r²SCAN+rVV10 gives Au2SiS4 (space group No. 12) a volume of 23 Å³/atom.
DFT-r2SCAN predicts that ZnAl2S4 (space group R3m) has a volume of 20 Å³/atom. Measurements on ZnAl2S4 (Fd-3m) find a volume of 17.88 Å³/atom (diffraction).
DFT-r2SCAN predicts that lithium neodymium sulfide (LiNdS2) (space group No. 166) has a volume of 22 Å³/atom.
r²SCAN+U gives cobalt iodide (CoI6) (space group No. 88) a volume of 113 Å³/atom.
DFT-r2SCAN predicts that CsTlSn2Po6 (space group No. 1) has a volume of 44 Å³/atom.
DFT-PBE gives Ag2Bi6Te5S5 (space group No. 6) a volume of 30 Å³/atom.
r²SCAN+U gives Lu5Cr3O12 (space group Pmc21) a volume of 11 Å³/atom.
rev-vdW-DF2 gives TaSCl (space group R3m) a volume of 20 Å³/atom.
DFT-PBE predicts that tantalum nickel boride (TaNiB) (space group No. 63) has a volume of 11 Å³/atom.
r²SCAN+U gives rubidium lithium chromium fluoride (Rb2LiCrF6) (space group No. 225) a volume of 14 Å³/atom.
r²SCAN+rVV10 gives RbSc2SbSe5 (space group No. 11) a volume of 28 Å³/atom.
r²SCAN+rVV10 gives CsSi2O3N (space group P6322) a volume of 15 Å³/atom.
r²SCAN+rVV10 gives Sn2P2S6 (tin thiohypodiphosphate) (space group No. 148) a volume of 24 Å³/atom. When Sn2P2S6 (P21/c) is measured, the volume is 22.66 Å³/atom (diffraction).
r²SCAN+rVV10 gives rubidium silver telluride (RbAgTe2) (space group No. 139) a volume of 33 Å³/atom.
DFT-r2SCAN gives Li2SiO3 (lithium metasilicate) (space group No. 15) a volume of 7 Å³/atom. In the lab, Li2SiO3 (Cmc21) shows a volume of 9.84 Å³/atom (diffraction).
DFT-r2SCAN predicts that CuScP2Se6 (space group No. 163) has a volume of 24 Å³/atom.
DFT-r2SCAN predicts that WO3 (space group P4/nmm) has a volume of 14 Å³/atom. Measurements on WO3 (P4/nmm) find a volume of 13.83 Å³/atom (diffraction).
LAK gives BaMg2P2 (space group P-3m1) a volume of 25 Å³/atom.
DFT-r2SCAN gives EuBi3 intermetallic (space group No. 221) a volume of 31 Å³/atom.
r²SCANh predicts that hexagonal diamond (carbon) has a volume of 6 Å³/atom. In the lab, C (P63/mmc) shows a volume of 5.56 Å³/atom (diffraction).
r²SCAN+rVV10 gives neodymium titanium niobium oxide (Nd2TiNb2O10) (space group No. 14) a volume of 11 Å³/atom.
r²SCAN+rVV10 gives hafnium sulfide (Hf9S) (space group No. 187) a volume of 21 Å³/atom.
r²SCAN+D4 predicts that SbBr2F (space group No. 8) has a volume of 29 Å³/atom.
DFT-r2SCAN predicts that Rb2BeO2 (space group Ibam) has a volume of 17 Å³/atom.